Simulation summary

DFT-LDA gives trigonal Hg2Zn2S3Se (P3m1, no. 156) (+1.2% isotropic strain within the (11-20) plane) a cell volume per atom of 22.8 Å³ per atom. PET-MAD-S 1.6 (machine-learned potential) predicts that monoclinic Y6ScAlN8 (P2/m, no. 10) has a bulk modulus B_0 of 159 GPa. GGA-PBEsol predicts that a sheet of In8Te2Se5S (-3% uniaxial strain in its plane, at right angles to a shortest lattice vector) has a lattice parameter a of 4.096 Å, a b lattice parameter of 13.58 Å, a mean nearest-neighbor separation of 2.631 Å, a thickness t measured between outermost atomic centres of 5.758 Å, a distance from sulfur to the closest atom in its first coordination shell of 2.508 Å and a longest S–neighbour distance in the first coordination sphere of 2.548 Å. MACE-MPA-0 (machine-learned potential) predicts that rocksalt TiC (at a pressure of 2.5 GPa) has a cell volume per atom of 10.1 Å³ per atom. Experimentally, TiC (Fm-3m) at ambient pressure has a volume of 10.13 Å³/atom (diffraction). SevenNet-0 (machine-learned potential) predicts that HfGeO4 (P4/nbm) (remark: without LO-TO splitting) has a highest Γ-point phonon frequency of 768 1/cm. GGA-PBEsol predicts that trigonal Sr3GeSe (P3m1, no. 156) has a calculated E_gap of 0.37 eV. mBJ predicts that TiO2-II (Pbcn) has a calculated E_gap of 3.53 eV. Experimentally, TiO2 (Pbcn) has a band gap of 3.18 eV (powder, nanostructure, valence-loss EELS and UV-VIS diffuse reflectance). GGA-PBE gives NaCl-type ZrB (cell parameters taken from ZrC) a C44 of 60.83 GPa, a free-carrier plasma energy averaged over all directions of 7.197 eV, a bulk resistivity × MFP, directional mean of 6.762 10⁻¹⁶ Ω m², a ν_VRH of 0.314, a polycrystalline P-wave velocity of 7.774 km/s and a shear sound speed (polycrystalline) of 4.048 km/s.